Computed values

PBEsol gives the (11-20) face of hexagonal Rh1 Ru5 (P-6m2) (4.0 Å thick) a near-Fermi-level density of states (DOS, window half-width ≈ 0.2 eV) of 1.624 states/eV per atom.
r2SCAN gives neutral interstitial nitrogen (N(i)) in hexagonal C2 Ga1 Hf3 (P6_3/mmc) (36-atom supercell) a maximum atomic displacement in the host lattice of 0.208 Å.
HISS predicts that the (010) face of orthorhombic Al3 Cu2 Hf1 Ni1 Sc2 (Amm2) (17.9 Å thick) has a near-Fermi-level density of states (DOS, window half-width ≈ 0.2 eV) of 0.394 states/eV per atom.
r2SCAN gives trigonal C3 Pb1 Si2 (P3m1) a calculated width of the largest electronic gap close to EF of 0.269 eV and a calculated E_gap (HOMO-LUMO) of 0.269 eV.
r2SCAN predicts that Sc6Si2Te3Se (P-1) has a lattice parameter a of 3.984 Å, a b-axis length of 8.125 Å and a unit cell dimension c of 9.042 Å.
HSE06 gives a neutral In interstitial in InGa3As4 (Pm) (32-atom cell, from the pure elements) (remark: doubtful: it includes the strain energy of another functional's geometry) a defect formation enthalpy ΔHf of 3.13 eV.
PBEsol gives tetragonal ordered Hf0.5Zr0.5Ga (I-4m2) a lowest zone-center optical phonon frequency (negative if imaginary) of 61.62 cm-1.
PBEsol gives the neutral arsenic vacancy (V(As)) (site 3 of 4) in a sheet of As2 Si1 (48-atom supercell) a WF of 5.02 eV.
HSE06 predicts that the (101) face of tetragonal Al2 Ba1 Te4 (P4/nbm) (10.5 Å thick) (remark: doubtful: the cells may differ in a second way, such as a distortion that only some of them made, so their differences needn't come from the stated change) has a calculated bandgap energy of 2.40 eV.
r²SCAN+D3(BJ)-ATM gives orthorhombic Bi1 Cu3 S4 (Pmn2_1) a near-Fermi-level density of states (DOS, window half-width ≈ 0.4 eV) of 0.645 states/eV per atom.
rMS-RPBEl gives Ga3AlSb4 (I222) a near-Fermi-level density of states (DOS, window half-width ≈ 0.4 eV) of 0.381 states/eV per atom.
HSE06 gives the (010) face of orthorhombic ordered Sc0.8Ga0.2N (Immm) (8.9 Å thick) a calculated bandgap energy of 1.64 eV.
PBEsol gives substitutional sulfur on the oxygen site (S(O)) (next to 2 Al and 1 V) in orthorhombic Al1 O4 V1 (Pnc2) (site fraction 1/16) a substitutional energy of 3.89 eV.
r2SCAN gives the (110) face of monoclinic Ge4 Hf4 Ni1 (C2/m) (6.9 Å thick) a near-Fermi-level density of states (DOS, window half-width ≈ 0.2 eV) of 0.683 states/eV per atom.
LAK predicts that substitutional tungsten on the chromium site (W(Cr)) in cubic Cr2 Mo1 (Fd-3m) (site fraction 1/16) (remark: doubtful: it includes the strain energy of another functional's geometry) has a substitutional energy of -0.09 eV.
MS-B86bl gives the (11-20) face of rhombohedral Al1 Pt1 Sr2 (R3m) (10.8 Å thick) a WF of 2.69 eV.
r²SCAN+rVV10 predicts that a 2D sheet of monoclinic ordered Hf0.5Zr0.5S1.5Se0.5 (C2/m) (1L nanosheet) has an electron affinity of 5.24 eV.
BEEF-vdW predicts that the (110) face of tetragonal Au1 P4 Sn5 (I4/mmm) (11.1 Å thick) has a near-Fermi-level density of states (DOS, window half-width ≈ 0.2 eV) of 0.405 states/eV per atom.
r2SCAN gives a neutral iridium-on-zinc antisite defect (Ir(Zn)) in trigonal Ir2 Sn2 Zn1 (P-3m1) (30-atom supercell) a mean radial displacement of the defect's first coordination shell (positive outward) of 0.116 Å and a maximum atomic displacement in the host lattice of 0.204 Å.
vdW-DF2 gives InAl3P2Sb2 (R3m) a hole eff. mass (directional harmonic avg.) of 0.207 m0.
MACE-MPA-0 (machine-learned potential) predicts that tetragonal N5 Zr4 (I4/m) has a mean atomic volume of 13.2 Å3/atom.
PBE0-1/3 predicts that Zn substituting for In in InAl4BAs6 (P3m1) (1 in 4) has a calculated E_gap (HOMO-LUMO) of 0.000 eV.
PBEsol gives monoclinic C1 Si2 Sn3 (Cm) a ΔHf of 0.37 eV/atom.
PBEsol gives geikielite (MgTiO3) (R-3) a ΔHf of -3.04 eV/atom. As measured, it has a formation enthalpy of -1570 kJ/mol (298 K, Kubaschewski's thermochemical tables).
r2SCAN predicts that a 2D sheet of monoclinic ordered Hf0.4Zr0.4Ti0.2Se2 (Cm) (number of layers: 2) has an ionization potential (IP) of 5.75 eV.
r2SCAN gives the (10-10) face of hexagonal Ir1 P1 Zr1 (P-62m) (16.6 Å thick) a near-Fermi-level density of states (DOS, window half-width ≈ 0.2 eV) of 0.434 states/eV per atom.
r2SCAN predicts that the (11-20) surface of HfV3In2C2 (P3m1) (6.1 Å film) has a calculated bandgap energy of 0.00 eV.
PBEsol predicts that the (001) surface of Ta6Cr5Mn (Immm) (19.4 Å film) has a surface formation energy of 3.12 J/m2.
r²SCAN+rVV10 predicts that monoclinic Mn1 O8 Ti3 (Cm) has a mean atomic volume of 11.5 Å3/atom.
HISS gives substitutional arsenic on the oxygen site (As(O)) (site 3 of 8) in monoclinic Ba1 Hf2 O5 (C2/m) (site fraction 1/30) a calculated width of the largest electronic gap close to EF of 2.495 eV, a calculated E_gap (HOMO-LUMO) of 2.495 eV, a net magnetic moment of the simulation cell (spin only) of 1 μ_B and a largest atomic spin magnetic moment of 0.443 μ_B.
r²SCAN+D3(BJ) predicts that a 2D sheet of orthorhombic Mg1 O8 Sn7 (Amm2) (1L nanosheet) (remark: doubtful) has an ionization potential (IP) of 5.35 eV.
PBEsol+DMFT gives tetragonal Cu1 Fe1 O1 (P4/nmm) (remark: not the ground state) a largest paramagnetic-state d-shell local moment at long times of 3.753 μ_B and a max. instantaneous d moment of 3.792 μ_B.